Q: What does GLLB-SC give for YScTa2O8 (space group P2, no. 3) (remark: doubtful)?
A: The directionally averaged hole effective mass (harmonic mean) is 3.346 mₑ.

Q: What does DFT-PBEsol give for a sheet of WTe2?
A: The CBM effective mass is 0.31 mₑ.

Q: What does DFT-PBE give for zinc-blende BP (space group F-43m) (+3% uniaxial strain along [111]) (remark: without LO-TO splitting)?
A: The highest-frequency Γ mode without LO–TO splitting is 792 cm^-1.
Experimentally, unstrained BP (zinc blende, F-43m) has a highest zone-centre phonon of 794 cm⁻¹ (300 K, Raman scattering).

Q: What does DFT-PBE give for an ultrathin sheet of WTiMoS6 (uniaxial ΔL/L0 = -1% along the in-plane direction orthogonal to a shortest lattice vector)?
A: The conduction band minimum below the vacuum level is 5.76 eV.

Q: What does DFT-PBEsol give for wurtzite ZnS (space group P6_3mc, no. 186) (uniaxial [11-20] strain of +0.8%) (remark: without LO-TO splitting)?
A: The highest-frequency Γ mode without LO–TO splitting is 336 cm^-1.
Measurements on unstrained ZnS (F-43m) find a highest zone-centre phonon of 277.5 cm⁻¹ (16 K, Raman scattering).

Task: estimate the PBE+D3 result for rhombohedral CsGeI3.
Answer: calculated minimum vertical band gap 0.840 eV
When CsGeI3 (R3m) is measured, the band gap is 1.6 eV.

Q: What does PET-OMAD-S+D3(BJ) (machine-learned potential) give for Ga2ScAlO6 (space group P1, no. 1) ((100) plane strained biaxially by +1.5%)?
A: The mean atomic volume is 10.7 Å^3/atom.

Q: What does DFT-PBEsol give for InGaO3 (space group R32, no. 155) (ε_biax = +3% in the (10-10) plane, all other strains zero) (remark: doubtful)?
A: The energy difference ΔE with respect to the unstrained lattice is 23.02 meV/atom.

Q: What does PET-OMat-S (machine-learned potential) give for Al4NPAs2 (space group Cm, no. 8)?
A: The Voigt–Reuss–Hill shear modulus is 49.06 GPa, the Hill-averaged Young's modulus is 123.5 GPa, the Poisson's ratio (Voigt–Reuss–Hill average) is 0.259, the empirically predicted hardness HV is 7.408 GPa, the polycrystalline longitudinal sound velocity is 6.733 km/s and the shear sound speed (polycrystalline) is 3.842 km/s.

Q: What does PET-OMAD-S (machine-learned potential) give for a sheet of Mo3SSe3Te2 (+0.5% biaxial strain in its plane)?
A: The energy difference ΔE with respect to the unstrained lattice is 0.571 meV/atom and the mean in-plane 2D stress (positive = tensile) is 0.596 N/m.

Q: What does PET-OMAD-S (machine-learned potential) give for GePb3 (space group P2/m, no. 10)?
A: The heat of formation is 0.12 eV/atom.

Task: estimate the AM05 result for InAgO (space group P4/mmm, no. 123).
Answer: mean atomic volume 17.1 Å^3/atom

Q: What does DFT (r2SCAN) give for BaSrSn2S6 (space group Imm2, no. 44) (remark: doubtful: the gap is so narrow that the bands may be inverted)?
A: The directionally averaged hole effective mass (harmonic mean) is 0.896 mₑ.

Task: estimate the DFT-PBEsol result for InAl3S6 (space group Cm) (remark: doubtful).
Answer: directionally averaged hole effective mass (harmonic mean) 0.951 mₑ

Task: estimate the DFT-PBEsol result for ZrNb3Si4 (space group Pmm2, no. 25).
Answer: mean atomic volume 16.0 Å^3/atom

Task: estimate the DFT-PBEsol result for Fe3Se4 (space group C2/m, no. 12) ((010) plane strained biaxially by +0.8%).
Answer: longest Se bond length in the first coordination shell 2.523 Å

Q: What does GW (G0W0 from LDA) give for γ-In2S3 (space group P-3m1, no. 164) ((0001) plane strained biaxially by -2%)?
A: The calculated minimum vertical band gap is 1.797 eV.
Measurements on unstrained In2S3 (β, I41/amd) find a smallest direct gap of 2.03 eV (300 K, optical).

Q: What does DFT-PBEsol give for V3WO8 (space group Cmmm, no. 65) (fixed Nb3WO8 cell)?
A: The magnetization M is 0.39 μB per atom.

Task: estimate the r2SCAN+D4 result for K2BaSi4 (space group Ima2, no. 46).
Answer: CBM effective mass 0.72 mₑ

Task: estimate the DFT-PBE result for SnSi3O8 (space group Immm, no. 71).
Answer: density 4.981 g/cm³, mean nearest-neighbour (NN) spacing 1.799 Å, cell length a 6.182 Å, cell parameter along the b axis 6.320 Å and unit-cell edge length c 11.30 Å

Task: estimate the DFT-PBE result for δ-WN (uniaxial [11-20] strain of +0.75%).
Answer: calculated band gap 0.00 eV

Task: estimate the optB88-vdW result for rock-salt MgO.
Answer: calculated band gap 4.51 eV
In experiments on it, the band gap is 7.5 eV (cubic).

Q: What does WC give for cubic perovskite SrTiO3 ((001) plane strained biaxially by -1.5%)?
A: The mean atomic volume is 11.6 Å^3/atom.
Experiment gives unstrained SrTiO3 (Pm-3m) a volume of 11.91 Å³/atom (diffraction).

Task: estimate the DFT-PBE result for CaPt5 (space group P6/mmm, no. 191) (fixed BaPt5 cell).
Answer: DOS within ~0.2 eV of EF 0.664 states/eV per atom